{"formula": "AlGa₃N₃P", "sg": "#160", "xc": "HLE17", "computed max. energy gap near EF [eV]": 0.490, "computed electronic gap between occupied and empty levels [eV]": 0.490}
{"formula": "InAl2BP4", "sg": "R3m", "xc": "r2SCAN", "computed max. energy gap near EF [eV]": 0.354, "computed electronic gap between occupied and empty levels [eV]": 0.354}
{"formula": "Al₂HgPo₄", "sg": "#82", "case": "Br_Po, site fraction 1/20", "xc": "HSE06", "remark": "doubtful: the k-mesh, or the interpolation on it, may be too coarse", "computed max. energy gap near EF [eV]": 0.851}
{"formula": "VSe", "sg": "#63", "case": "Sn_V, site fraction 1/16", "xc": "HSE06", "computed max. energy gap near EF [eV]": 1.724, "computed electronic gap between occupied and empty levels [eV]": 1.724, "net magnetic moment of the simulation cell (spin only) [μB]": 3, "largest on-site spin moment [μB]": 2.653}
{"formula": "Ga₂ScYN₄", "sg": "#10", "case": "neutral V_Sc, 32 atoms/cell", "xc": "PBEsol", "computed max. energy gap near EF [eV]": 1.656, "computed electronic gap between occupied and empty levels [eV]": 0.000}
{"formula": "SrSeO₃", "sg": "#62", "case": "Zr_Se, site fraction 1/8", "xc": "HSE06", "computed max. energy gap near EF [eV]": 5.310, "computed electronic gap between occupied and empty levels [eV]": 5.310}
{"formula": "Ba3SrTa2O9", "sg": "P-3m1", "case": "Se substituting for Ta, 1 in 4", "xc": "evGW0@r2SCAN", "computed max. energy gap near EF [eV]": 2.365, "computed electronic gap between occupied and empty levels [eV]": 1.643}
{"formula": "WTiO₅", "sg": "#25", "case": "Nb_W, x_Nb = 12.5%", "xc": "HSE06", "computed max. energy gap near EF [eV]": 1.405, "computed electronic gap between occupied and empty levels [eV]": 0.000}
{"formula": "SnZrHf₂Se₈", "sg": "#156", "case": "S_Se (site 2 of 8), site fraction 1/24", "xc": "DD-r2SCANH", "computed max. energy gap near EF [eV]": 1.190, "computed electronic gap between occupied and empty levels [eV]": 1.190}
{"formula": "Mg6NiO8", "sg": "Fm-3m", "case": "neutral O vacancy (6-fold site), 60-atom cell", "xc": "HSE06", "computed max. energy gap near EF [eV]": 1.703, "net magnetic moment of the simulation cell (spin only) [μB]": 2, "largest on-site spin moment [μB]": 0.651}
{"formula": "α-BiSeO₃Cl", "case": "neutral Fᵢ, 24 atoms/cell", "xc": "HSE06", "computed max. energy gap near EF [eV]": 3.338, "computed electronic gap between occupied and empty levels [eV]": 1.283, "net magnetic moment of the simulation cell (spin only) [μB]": 1, "largest on-site spin moment [μB]": 0.230}
{"formula": "RbLaMo2O8", "sg": "P4/nnc", "case": "Ca substituting for Rb, 1 in 4", "xc": "r2SCAN+D3(BJ)-ATM", "computed max. energy gap near EF [eV]": 3.641, "computed electronic gap between occupied and empty levels [eV]": 0.000}
{"formula": "MnMgC₂O₆", "sg": "#148", "case": "Cu_Mn, site fraction 1/4", "xc": "DSH", "remark": "doubtful", "computed max. energy gap near EF [eV]": 7.793, "computed electronic gap between occupied and empty levels [eV]": 7.793, "net magnetic moment of the simulation cell (spin only) [μB]": 14, "largest on-site spin moment [μB]": 4.694}
{"formula": "InAlPAs", "sg": "P-4m2", "case": "Cd substituting for Al, 6.25% Cd", "xc": "HSE06", "remark": "doubtful: the k-mesh, or the interpolation on it, may be too coarse", "computed max. energy gap near EF [eV]": 1.816}
{"formula": "wurtzite InAs", "case": "Hg_In, site fraction 1/18", "xc": "HSE06", "computed max. energy gap near EF [eV]": 0.280, "computed electronic gap between occupied and empty levels [eV]": 0.000, "measured": "InAs (wurtzite, P63mc): band gap = 0.48 eV (nanostructure, 10 K, polarized photocurrent spectroscopy)"}
{"formula": "ZrRuIrAl", "sg": "F-43m", "xc": "TPSSh", "computed max. energy gap near EF [eV]": 0.595, "computed electronic gap between occupied and empty levels [eV]": 0.595}